Task: estimate the DFT-r2SCAN result for WTiSiC₃(11-20) surface in No. 156 (thickness t = 4.7 Å).
Answer: electron affinity 4.30 eV

Q: What does DFT (LDA) give for Ti₂NbAl₃ intermetallic in No. 65?
A: The density of states within about 0.4 eV of the Fermi level is 0.721 states/eV per atom.

Task: estimate the r²SCAN-L result for Ni substituting for Au in Au in Im-3m (1.85% Ni).
Answer: density of states within about 0.4 eV of the Fermi level 0.323 states/eV per atom

Q: What does TM give for Al₇InB₂N₄As₆ in No. 6?
A: The calculated band gap is 0.00 eV.

Task: estimate the PBEsol+DMFT result for Cs at the Ba position (CsBa) in barium yttrium manganese sulfide BaYMnS₄ in No. 11 (1 in every 4 substituted).
Answer: largest lasting moment of a d shell in the paramagnet 3.591 μB and largest instantaneous moment of a d shell 3.758 μB

Task: estimate the DFT-HSE06 result for K2PdS2 in Cmc21.
Answer: lattice constant a 3.621 Å, lattice constant b 11.62 Å, lattice constant c 11.93 Å, density 3.292 g/cm³, mean distance to the nearest neighbour 2.700 Å and shortest distance between two atoms 2.373 Å

Q: What does DFT-PBEsol give for Mg at the Ti position (MgTi) in dititanium carbide in No. 141 (1 in every 16 substituted)?
A: The density of states within about 0.4 eV of the Fermi level is 0.589 states/eV per atom.

Task: estimate the HSE12 result for the (001) facet of lanthanum zinc oxide La₄Zn₂O in No. 139 (thickness t = 14.6 Å).
Answer: density of states within about 0.2 eV of the Fermi level 0.593 states/eV per atom

Task: estimate the DFT-HSE06 result for Al₅P₂AsSb₂ in No. 44.
Answer: electron effective mass 0.33 electron masses

Q: What does HISS give for the (110) facet of Co₄PdAl₅ intermetallic in No. 123 (thickness t = 7.9 Å) (remark: doubtful: it includes the strain energy of another functional's geometry)?
A: The surface energy is 2.50 J/m².

Task: estimate the DFT-PBEsol result for Pb₂SnSSe₂(100) surface in No. 44 (thickness t = 8.5 Å).
Answer: surface energy 0.32 J/m²

Q: What does DFT-HSE06 give for a film, in (110) orientation, of tungsten ruthenium silicide WRu₂Si (~8 Å thick, indexed on the ordered crystal's axes, outermost Ru replaced by Ni)?
A: The calculated band gap is 0.00 eV.

Task: estimate the DFT-r2SCAN result for a neutral Au-on-Zr antisite defect (AuZr) in Zr₄AuGa intermetallic in No. 124 (24-atom host supercell, chemical potentials taken from the elemental phases).
Answer: formation energy 0.12 eV

Task: estimate the rVV10 result for a neutral Se vacancy defect (VSe) (site 1 of 4) in Nb₄GeSe₈ in No. 2 (26-atom host supercell, chemical potentials taken from the elemental phases).
Answer: formation energy 3.02 eV

Q: What does BEEF-vdW give for Ba at the K position (BaK) in francium potassium chloride FrKCl₂ in No. 166 (1 in every 7 substituted) (remark: doubtful: it includes the strain energy of another functional's geometry)?
A: The substitution energy is 0.49 eV.

Q: What does GW (G0W0@r²SCAN) give for Sc substituting for Sr (site 1 of 2) in α-SrSiO3 in C2/c (1 in 6)?
A: The calculated widest gap near the Fermi level is 5.569 eV and the calculated gap between filled and empty levels is 1.399 eV.

Task: estimate the AM05 result for the strontium titanium tin oxide Sr₂TiSnO₆ in No. 225.
Answer: volume 12.8 Å³ per atom

Task: estimate the DFT-r2SCAN result for cubic La2O3 in Ia-3.
Answer: formation energy -3.68 eV per atom
When La2O3 (P-3m1) is measured, the formation enthalpy is -1794.1 kJ/mol (298 K).

Task: estimate the DFT-HSE06 result for a neutral Te interstitial in Cd6SSe2Te3 in Pmm2 (24-atom cell).
Answer: calculated widest gap near the Fermi level 1.261 eV and calculated gap between filled and empty levels 1.261 eV

Task: estimate the DFT-r2SCAN result for the lithium tin sulfide Li₂SnS₃ in No. 9.
Answer: volume 22.1 Å³ per atom
Experimentally, Li2SnS3 (C2/c) has a volume of 18.06 Å³/atom (296 K, diffraction).

Q: What does DFT-PBEsol give for the (0001) facet of Mn₂Fe₂Co intermetallic in No. 166 (thickness t = 9.9 Å)?
A: The work function is 5.32 eV.

Q: What does TPSS give for a neutral Sc vacancy in C15 ScIr2 in Fd-3m (24-atom cell, Ir-rich) (remark: doubtful: it includes the strain energy of another functional's geometry)?
A: The formation energy is 2.16 eV.

Task: estimate the PBEsol+DMFT result for CsMoTeO₆ in No. 149.
Answer: largest lasting moment of a d shell in the paramagnet 0.359 μB, largest instantaneous moment of a d shell 1.593 μB and mass enhancement of the quasiparticles 1.582

Q: What does MACE-MPA-0 (machine-learned potential) give for the (11-20) facet of YInSn intermetallic in No. 156 (thickness t = 11.4 Å)?
A: The surface energy is 0.42 J/m².

Q: What does DFT (LDA) give for the (110) surface of Ca2YZn3 in P4/mmm (5.0 Å film) (remark: doubtful: it includes the strain energy of another functional's geometry)?
A: The surface energy is 0.92 J/m².

Task: estimate the PBEsol+DMFT result for ruthenia(100) surface in No. 12 (thickness t = 6.9 Å).
Answer: largest lasting moment of a d shell in the paramagnet 0.629 μB, largest instantaneous moment of a d shell 1.745 μB and mass enhancement of the quasiparticles 1.566

Q: What does DFT-HSE06 give for the (0001) surface of CaMg3 in P63/mmc (10.6 Å film) (remark: doubtful)?
A: The density of states within about 0.2 eV of the Fermi level is 0.490 states/eV per atom.

Task: estimate the DFT-r2SCAN result for the (001) facet of cobalt chromium selenide CoCr₂Se₄ in No. 12 (thickness t = 16.3 Å).
Answer: magnetic moment 1.02 μB per atom

Task: estimate the DFT-HSE06 result for the (001) surface of LuB12 in Fm-3m (11.1 Å film).
Answer: calculated band gap 0.00 eV
In experiments on bulk LuB12 (Fm-3m), the band gap is 0 eV (a metal, no gap).

Task: estimate the DFT (LDA) result for In₅PAs₂Sb₂ in No. 44.
Answer: calculated gap between filled and empty levels 0.000 eV

Q: What does TASK give for the (010) surface of Hf2Co4Ga3 in C2/m (6.4 Å film) (remark: doubtful)?
A: The work function is 3.91 eV.

Q: What does DFT-r2SCAN give for a neutral Se vacancy defect (Va_Se) (next to 2 Hf and 1 Ti) in a sheet of hafnium titanium vanadium selenide HfTiVSe₆ (cell size N_atoms = 27) (remark: doubtful: the average over energy may be far from the value at the Fermi level itself, and can even change the other way)?
A: The density of states within about 0.4 eV of the Fermi level is 0.251 states/eV per atom.